Computed values

Formula, Space group, Case, Functional, Result, expt.
tetragonal Tl₂CdSnSe₄, "I4̄2m, #121", -, OFR2, theoretical band gap E_g 0.74 eV, band gap = 1.39 eV (optical)
spinel CdIn2O4, Fd-3m, on the r2SCAN structure, QSGW, theoretical smallest direct gap 4.20 eV, -
AlO(OH), Pmn21, -, LDA, bulk modulus B_0 198 GPa, "bulk modulus = 152 GPa (powder, static compression)"
inverse spinel NFO, "Imma, #74", -, RPBE, ΔH_f -1.05 eV atom⁻¹, "NiFe2O4 (cubic, Fd-3m): formation enthalpy = -1077 kJ/mol"
rhombohedral beryllium silicate (Be₂SiO₄), "R3̄, #148", -, r2SCANh, isotropic modulus of rigidity 106 GPa; Young's modulus (isotropic average) 269 GPa; polycrystalline Poisson's ratio ν 0.269; second-order elastic constant C11 341 GPa; second-order elastic constant C12 144 GPa; second-order elastic constant C13 92.8 GPa, "shear modulus = 98.9 GPa (phenacite, single crystal, 298 K, isotropic average), C11 = 341.9 GPa (phenacite, single crystal, 298 K), C12 = 148 GPa (phenacite, single crystal, 298 K), C13 = 136 GPa"
monoclinic Li₂MoO₃(TeO₃), "P2₁/c, #14", -, "HSE06, corrected for spin-orbit coupling", theoretical smallest direct gap 4.35 eV, -
orthorhombic calcium metatantalate (CaTa₂O₆), "Pnma, #62", -, PBE0, V/N 12.4 Å³ per atom, volume = 12.41 Å³/atom (diffraction)
orthorhombic antimony(III) selenide, "Pnma, #62", based on the r²SCAN-rVV10 crystal structure, G0W0 from r2SCAN, theoretical band gap E_g 1.46 eV, band gap = 1.18 eV (298 K)
cubic cadmium(II) oxide (CdO), "Fm3̄m, #225", -, PBE, V/N 13.6 Å³ per atom, volume = 12.95 Å³/atom (diffraction)
GdPt, Pnma, -, PBE, local spin moment on Gd 6.95 μ_B, -
Y-124 (Y-124), -, -, r2SCAN+D4, lattice constant a 3.849 Å; b-axis lattice constant 26.991 Å; length of lattice vector c 3.844 Å, "a = 3.868, b = 27.15, c = 3.834 Å (11 K, diffraction, on the paper's own axes)"
monoclinic KInSe₂, "C2/c, #15", -, MS2, ΔH_f -0.94 eV atom⁻¹, -
rock-salt yttrium mononitride, "Fm3̄m, #225", at the r2SCAN geometry, QSGW, theoretical band gap E_g 1.75 eV, band gap = 1.5 eV
orthorhombic osmium diboride, "Pmmn, #59", -, PBE, lattice constant a 2.885 Å; b-axis lattice constant 4.695 Å; length of lattice vector c 4.090 Å, "a = 4.684, b = 2.871, c = 4.075 Å (on the paper's own axes)"
CsCl-type YIr, -, -, rev-vdW-DF2, ΔH_f -0.83 eV atom⁻¹, "formation enthalpy = -132 kJ/mol (powder, direct synthesis calorimetry at 1473 K)"
hexagonal Sc₅Sn₃, "P6₃/mcm, #193", -, AM05, ΔH_f -0.74 eV atom⁻¹, -